Computed values

According to DFT-r2SCAN, rhombohedral La3O4Br (space group R-3m, No. 166) has a static dielectric constant of 14.6.

At the DFT-r2SCAN level, tetragonal NaLi3SiO4 (space group P4_2, No. 77) shows a static dielectric constant of 9.2.

At the r2SCAN+rVV10 level, hexagonal K2Ga3Se4 (space group P-6m2, No. 187) shows a static dielectric constant of 9.0.

According to DFT-r2SCAN, orthorhombic BaSiO3 (space group P2_12_12_1, No. 19) has a static dielectric constant of 12.4. When it is measured, the static permittivity is 11.1 (polycrystal, 92.4% dense, Hakki-Coleman resonator).

According to DFT-r2SCAN, rhombohedral K3SbS4 (space group R3c, No. 161) has a static dielectric constant of 7.3.

At the r2SCAN+rVV10 level, orthorhombic NaLiZnBr4 (space group Pna2_1, No. 33) shows a static dielectric constant of 4.7.

According to r2SCAN+rVV10, hexagonal KSbTe2 (space group P6_3/mmc, No. 194) has a static dielectric constant of 47.0.

At the r2SCAN+rVV10 level, monoclinic Na2HfSe3 (space group C2/m, No. 12) shows a static dielectric constant of 16.3.

At the r2SCAN+D4 level, orthorhombic HgSO4 (space group Pmn2_1, No. 31) shows a static dielectric constant of 11.7.

At the r2SCAN+rVV10 level, orthorhombic VO2F (space group Pnma, No. 62) shows a static dielectric constant of 11.8.

At the DFT-r2SCAN level, tetragonal Cs2HgF4 (space group I4/mmm, No. 139) shows a static dielectric constant of 10.4.

At the DFT-r2SCAN level, CrMn2P12 (space group C2/c) shows a static dielectric constant of 29.6.

According to DFT-r2SCAN, tetragonal BaTiO3 (space group I4cm, No. 108) has a static dielectric constant of 102.4. Measurements on BaTiO3 (P4mm) find a static permittivity of 1700 (poled ceramic).

At the DFT-r2SCAN level, NaBiS2 (space group C2/c) shows a static dielectric constant of 37.6.

At the DFT-r2SCAN level, LaAlO3 (space group Imma) shows a static dielectric constant of 26.9. Experiment gives LaAlO3 (phase not stated) a static permittivity of 25.1.

According to DFT-HSE06, monoclinic BiAl(BO3)2 (space group C2, No. 5) has a static dielectric constant of 6.3.